PBEsol gives Sr3CaSe4 in No. 221 a mean atomic volume of 28.8 Å^3/atom.

HSE12 gives URhIn in No. 189 ((0001) in-plane biaxial strain of +1.5%) a magnetization M of 0.79 μB/atom.

PET-MAD-S 1.6 (machine-learned potential) gives HfTa2SiC4 in P3m1 a bulk modulus B of 194 GPa.

PBEsol predicts that CaIn2SiO6 in Cc has a theoretical min. direct gap of 2.171 eV.

HSE06 predicts that In2Cu2Hf2Se5S in No. 6 (uniaxial ε_[100] = +3%, ε⊥ = 0) has a theoretical min. direct gap of 1.073 eV.

MVS predicts that dicobalt carbide (Co2C) in No. 58 (uniaxial ε_[001] = +1.6%, ε⊥ = 0) has a DOS within ~0.2 eV of EF of 0.962 states/eV per atom.

SevenNet-l3i5+D3(BJ) (machine-learned potential) gives C20H14N2O8 in P-1 (at 2 GPa) (remark: doubtful: it relaxed to a cell whose proportions differ from the given one's by over 8%) a minimum optical phonon frequency ω_min at the Γ point (imaginary modes negative) of 60.65 1/cm.

r2SCAN predicts that BaCdAu2As2 in No. 164 has a density of 9.376 g/cm^3, a nearest-neighbor distance averaged over all atoms of 2.797 Å, an a-axis lattice constant of 4.464 Å, a lattice constant c of 8.144 Å and an average distance from the Cd site to its 12 nearest neighbors of 3.116 Å.

MACE-MPA-0 (machine-learned potential) gives MgIr2O6 in No. 65 a minimum optical phonon frequency ω_min at the Γ point (imaginary modes negative) of 87.53 1/cm.

rev-vdW-DF2 predicts that a sheet of HfS2 has a CBM depth below vacuum of 5.35 eV.

PBEsol gives LiAg2PS4 in No. 121 a bulk modulus B of 51 GPa.

MGGAC gives Zr2WTiTe8 in No. 12 (-4.5% (100) biaxial strain, out-of-plane dimension fixed) a DOS within ~0.4 eV of EF of 0.486 states/eV per atom.

PBEsol predicts that Sr2CuWO6 in I4/m has a mean atomic volume of 12.3 Å^3/atom. Measurements on it find a volume of 12.40 Å³/atom (diffraction).

rMS-RPBEl predicts that InAl3STe5 in No. 8 (under 1.5 GPa) has a theoretical min. direct gap of 0.758 eV.

LDA gives icosahedral boron arsenide (B6As) (under +1.5% shear between [0001] and [11-20]) (remark: doubtful) a harmonic average of the effective mass of holes over crystal directions of 0.781 m₀.

EAM (force field) gives Co2Pd2Cu3 in Imm2 a bulk modulus B of 142 GPa.